| formula | space group | expt. | method | remark | magnetic moment [Bohr magnetons per atom] |
|---|---|---|---|---|---|
| L10 PtCd | - | - | r2SCAN | - | 0.0 |
| Mg2SiO4 | Cmmm | - | r2SCAN | - | 0.0 |
| BaZnO | P4/nmm | - | r2SCAN | - | 0.0 |
| orthorhombic Mn3V2O8 | - | - | r²SCAN+U | the magnetic order is undecided | 0.4 |
| Fe2CoSi | P4/nmm, no. 129 | Fe2CoSi (F-43m): saturation moment per atom = 1.3 μB (polycrystal, 1.8 K, SQUID magnetometry) | r2SCAN | - | 1.4 |
| Ga3AlO3 | P-3 | - | r2SCAN | - | 0.0 |
| TiMo3C4 | R-3m, no. 166 | - | r2SCAN | - | 0.0 |
| PrCoCH | P42/mmc | - | r2SCAN | 4f moments left out | 0.0 |